[r²SCAN+U] Mg4VO5 (R-3m): volumetric mass density = 4.01 g/cc, formation energy with respect to competing phases = 0 meV/atom
[r²SCAN] Al₂Co₂Si (P4̄c2), (110) facet, spin polarisation off: γ_surf = 2.0 J/m^2
[r²SCAN+rVV10] CrRuTe3 (P21/m) (remark: the magnetic order is undecided): largest atom-resolved magnetic moment = 3.54 Bohr magnetons, saturation magnetisation μ_0M_s = 0.33 T, abs(P(E_F)) = 51 %, energy of the lowest non-ferromagnetic order relative to the ferromagnetic state = 0.0 meV per magnetic atom
[r²SCAN] Hg₂CuSi₂F₁₃ (P1̄), spin polarisation off: formation energy per atom = -2.5 eV per atom
[r²SCAN+rVV10] Hg₂GeBi₄ (R3m): magnetic moment = 0.0 μ_B/atom
[r²SCAN+rVV10] Hg₅Pd₃Te (Ima2): mean atomic volume = 21 Å³/atom
[r²SCAN] rock-salt manganese(II) oxide (Fm3̄m): largest atom-resolved magnetic moment = 4.17 Bohr magnetons, saturation magnetisation μ_0M_s = 0.00 T, energy of the lowest non-ferromagnetic order relative to the ferromagnetic state = -116 meV per magnetic atom [experimental value: ordered moment = 4.58 μB (for Mn)]
[r²SCAN+rVV10] Tb₂OI₂ (R3̄m), (112̄3) facet: E_vac − E_F = 3.2 eV
[r²SCAN] InZn₃Cu₃ (P3̄m1): volumetric mass density = 8.36 g/cc, formation energy with respect to competing phases = 31 meV/atom, E_coh = 2.72 eV per atom, N(E_F) = 0.23 per eV per atom
[r²SCAN+rVV10] LaGeP₂ (P2₁/m): volumetric mass density = 5.06 g/cc, formation energy with respect to competing phases = 142 meV/atom, E_coh = 4.67 eV per atom, N(E_F) = 0.35 per eV per atom
[r²SCAN] sodium iodate (NaIO₃) (R3c): formation energy per atom = -0.9 eV per atom [experimental value: NaIO3 (Pnma): formation enthalpy = -481.8 kJ/mol, or -0.9987 eV/atom (298.15 K, National Bureau of Standards evaluation of thermochemical measurements)]
[r²SCAN+U] VCdO₃ (Imma) (remark: the magnetic order is undecided): largest atom-resolved magnetic moment = 0.73 Bohr magnetons, saturation magnetisation μ_0M_s = 0.17 T, energy of the lowest non-ferromagnetic order relative to the ferromagnetic state = 0.6 meV per magnetic atom [experimental value: VCdO3 (Pnma): net moment = 0.2 μB/atom (roughly, at 2 K, by SQUID magnetometry, on a polycrystal)]